Simulation summary

HSE06 run on calcium metasilicate (Imma, no. 74) finished: volume = 9 Å³/atom; vs expt.: CaSiO3 (P-1): volume 12.56 Å³/atom (diffraction)
r2SCAN+rVV10 run on silver mercury chloride (AgHg3Cl8) (P-1, no. 2) finished: volume = 26 Å³/atom
LDA run on rock-salt lanthanum monotelluride (Fm-3m, no. 225) finished: volume = 32 Å³/atom; vs expt.: volume 33.22 Å³/atom (diffraction)
r2SCAN+rVV10 run on gadolinium thorium telluride (GdThTe6) (Pm, no. 6) finished: volume = 34 Å³/atom
r²SCAN run on nickel zirconium nitride (NiZr2N2) (I4/mmm, no. 139) finished: volume = 12 Å³/atom
r2SCAN+rVV10 run on RuZnLaSr3O8 (Amm2, no. 38) finished: volume = 14 Å³/atom
r2SCAN+rVV10 run on Sr7PbBi2O2 (I4/mmm) finished: volume = 30 Å³/atom
r2SCAN+U run on lutetium copper niobium oxide (Lu16Cu15NbO48) (P-1, no. 2) finished: volume = 11 Å³/atom